Simulation summary

According to DFT-r2SCAN, Pd₂Mg₉Ca₃ [Immm, #71] has a calculated energy gap of 0.00 eV.
At the DFT-r2SCAN level, Ir₃Pu₅ [I4/mcm, #140] shows a calculated energy gap of 0.00 eV.
At the r2SCAN+rVV10 level, MoSe₄At [P-1, #2] shows a calculated energy gap of 1.08 eV.
According to DFT-r2SCAN, HfTaIr [Pmmn] has a calculated energy gap of 0.00 eV.
According to DFT-r2SCAN, La2Mg4IrPt [Amm2] has a calculated energy gap of 0.00 eV.
At the DFT-HSE06 level, Nb₂Mg₂O₇ [C2/m, #12] shows a calculated energy gap of 4.98 eV.
At the DFT-r2SCAN level, Ag₆SbO₆ [P-31c, #163] shows a calculated energy gap of 0.00 eV.
At the DFT-r2SCAN level, RhCo₅Mo₂ [Amm2, #38] shows a calculated energy gap of 0.00 eV.
According to DFT-HSE06, YDy₂SmN₄ [P2/m, #10] (remark: 4f levels left out) has a calculated energy gap of 0.83 eV.
At the DFT-HSE06 level, LuTl₂KF₆ [I4/m, #87] shows a calculated energy gap of 5.35 eV.
At the DFT-r2SCAN level, RbHoSe₂O₈ [P-3, #147] (remark: 4f levels left out) shows a calculated energy gap of 4.88 eV.
According to DFT-HSE06, ReKCsF₆ [P-31c, #163] has a calculated energy gap of 4.23 eV.
According to DFT-r2SCAN, LuRa₂AsO₆ [Fm-3m, #225] has a calculated energy gap of 3.39 eV.
At the r2SCAN+rVV10 level, Cs3La2TbS6 [C2/m] (remark: 4f levels left out) shows a calculated energy gap of 2.65 eV.
At the DFT-HSE06 level, Co₉Cu₃O₁₆ [R3m, #160] shows a calculated energy gap of 0.00 eV.
According to DFT-r2SCAN, SrPd2AsP [I4/mmm] has a calculated energy gap of 0.00 eV.
At the DFT-r2SCAN level, LaCu2SbAs [P4/nmm] shows a calculated energy gap of 0.00 eV.
At the DFT-r2SCAN level, WNbTiBi₅O₁₅ [C2, #5] shows a calculated energy gap of 2.26 eV.
According to DFT-HSE06, C19H15FeNO3 [P-1] has a calculated energy gap of 2.63 eV.
At the DFT-HSE06 level, BaSnAsO [P63mc] shows a calculated energy gap of 0.00 eV.
According to r2SCAN+rVV10, PuCr₂Tl₃Te₆ [C2/m, #12] has a calculated energy gap of 0.00 eV.
According to DFT-HSE06, orthorhombic SnAg₈Se₆ has a calculated energy gap of 0.83 eV. As measured, it has a band gap of 0.8 eV (powder, optical absorption).
At the DFT-HSE06 level, Li₂K₂TeSe [P4mm, #99] shows a calculated energy gap of 3.32 eV.
At the DFT-HSE06 level, ZnGeAsP [Cc] shows a calculated energy gap of 1.61 eV.